Calculated properties

Formula & Space group & Case & expt. & Theory & Remark & Conduction band minimum below the vacuum level [eV] \\
\hline
hexagonal-diamond germanium(0001) surface & P6$_3$/mmc & 13.4-Å-thick slab passivated with hydrogen & - & hybrid DFT (HSE06) & - & 4.01 \\
ilmenite magnesium metatitanate(11$\bar{2}$0) surface & - & 7.6 Å thick & - & DFT (PBEsol) & - & 3.92 \\
rhombohedral chromium trichloride & - & 2D slab, 2 monolayers & - & r2SCAN+rVV10 & - & 4.94 \\
titania(B) & C2/m & (1 0 0)-oriented surface, 5.8 Å thick & TiO2 (phase not stated): electron affinity 4.2 eV (approximate, solar cell photoanode) & DFT (LDA) & - & 4.91 \\
stishovite (SiO2) & P42/mnm & (001) surface, 6.7 Å film & SiO2 (amorphous): electron affinity 0.9 eV (300 K, approximate) & revPBE & - & 4.40 \\
ZrPtGe(1 1 0) surface & F$\bar{4}$3m & 4.3 Å thick & - & DFT (r2SCAN) & - & 3.82 \\
CsLuS$_2$(11$\bar{2}$0) surface & R$\bar{3}$m & 7.9 Å thick & - & HSE06@PBE & - & 1.49 \\
ZnSnN2 & P3m1 & (11-20) surface, 6.8 Å film & - & hybrid DFT (HSE06) & - & 5.02 \\
wurtzite indium(III) phosphide(10$\bar{1}$0) surface & P6$_3$mc & 14.6 Å thick & InP (zincblende, F-43m): electron affinity 4.38 eV & HSE06@PBE & - & 4.10 \\
elemental mercury (Hg) & - & (001) surface slab, around 8 Å in thickness & - & DFT (PBE) & - & 3.93 \\
LiSbTe$_2$(11$\bar{2}$0) surface & P$\bar{3}$m1 & 8.5 Å thick & - & HSE06@PBE & - & 3.89 \\
GaAs & - & (110) film, about 8 Å thick, with Sb for the outermost As & - & HSE06@PBE & - & 3.64 \\
Sn$_2$Ge$_2$SSe$_3$ & Pm & 2D slab, 2 monolayers & - & rev-vdW-DF2 & doubtful & 4.26 \\
Mg$_2$SnS$_3$(0 1 0) surface & Immm & 13.7 Å thick & - & optB86b-vdW & - & 3.40 \\
AgP$_2$SbSe$_6$ & C2 & 2D slab, 2 monolayers & - & r2SCAN+rVV10 & - & 4.12 \\
Cu$_4$OS(1 1 0) surface & P$\bar{4}$3m & 9.6 Å thick & - & LAK & - & 5.00 \\